Kr in Fm-3m | TASK | calculated energy gap: 11.45 eV; vs measured: Kr (solid, Fm-3m): band gap 11.6 eV (single crystal)
LuLiCs2I6 in Fm-3m | WC | calculated energy gap: 3.15 eV
HgMg5S4Se2 in P3m1, -3% isotropic strain within the (11-20) plane | HSE06 hybrid DFT | calculated energy gap: 2.18 eV
Ge2SeTe in Pmn2_1, +2.4% equibiaxial strain in (010), other strain components zero | evGW0@r²SCAN | calculated energy gap: 1.18 eV
C10H6Ga2F4N4 in C2/m, uniaxial [001] strain of +3%, laterally clamped | HISS | calculated energy gap: 5.43 eV
CdPb5Se3Te3 in P3m1, -4.5% isotropic strain within the (11-20) plane | HSE06 hybrid DFT | calculated energy gap: 0.66 eV
In2K3Br5 in I4/mmm | HSE06 hybrid DFT | calculated energy gap: 2.41 eV
VBaF6 in R-3 | HSE06 hybrid DFT | calculated energy gap: 3.19 eV
W2Ru5Co in Amm2 | HSE12 | calculated energy gap: 0.00 eV
C3S2 in Cmce | HSE06+D3 | calculated energy gap: 2.88 eV
KFr3BrCl3 in Amm2 | DD-r²SCANH | calculated energy gap: 7.13 eV
ReMoS2Te2 in Imm2 | rev-vdW-DF2 | calculated energy gap: 0.00 eV
AlNi3WMo2Ge2 in Pm | HSE06 hybrid DFT | calculated energy gap: 0.00 eV
Ag3Ni12Mn in P4/mmm | HSE06 hybrid DFT | calculated energy gap: 0.00 eV
PbH3Br in Cmc2_1, P = 7.5 GPa | HSE06+D3 | calculated energy gap: 3.74 eV
C2H7N3S2 in P-1 | r²SCAN+D3(BJ) | calculated energy gap: 1.66 eV
SnHf6Si in Pm-3 | HSE06 hybrid DFT | calculated energy gap: 0.00 eV
MgLa2Zn3 in P4/mmm | SCAN+rVV10 | calculated energy gap: 0.00 eV
ZrHfO4 in P4/nmm | HSE06 hybrid DFT | calculated energy gap: 5.12 eV
C20H18 in C2, P = 4.5 GPa | PBE0 | calculated energy gap: 4.32 eV
LiAu8 in I4/mmm, using the Pt8Li cell parameters | HSE06 hybrid DFT | calculated energy gap: 0.00 eV
HgK2SiTe4 in I-42m, uniaxial strain ε = -0.75% along [001] | PBE0 | calculated energy gap: 2.22 eV
RuVTa6 in I4/mmm | optB86b-vdW | calculated energy gap: 0.00 eV
C2F3N in P2_1/c, P = 1.5 GPa | B3LYP+SOC | calculated energy gap: 8.82 eV
Ti3Se5 in C2/c | MS2 | calculated energy gap: 0.00 eV
PtPbF6 in R-3m | r2SCAN meta-GGA | calculated energy gap: 2.29 eV
CaGa2SiO6 in Cc | HSEsol | calculated energy gap: 5.15 eV
LiIBr2 in R-3m | HSE06 hybrid DFT | calculated energy gap: 1.87 eV
AgLi2AsI6 in R-3 | HSE06 hybrid DFT | calculated energy gap: 2.48 eV
MoLa2O6 in I-42m | evGW0@r²SCAN | calculated energy gap: 5.99 eV; vs measured: band gap 3.65 eV (powder, absorption edge from reflection spectrum)
TaHfSeTe3 in Pm, -1% isotropic strain within the (001) plane | r²SCAN+rVV10 | calculated energy gap: 0.00 eV
Zr2N2O in I4/mmm, +3% biaxial strain in the (100) plane, other dimensions held | GW (G₀W₀@HSE06) | calculated energy gap: 3.18 eV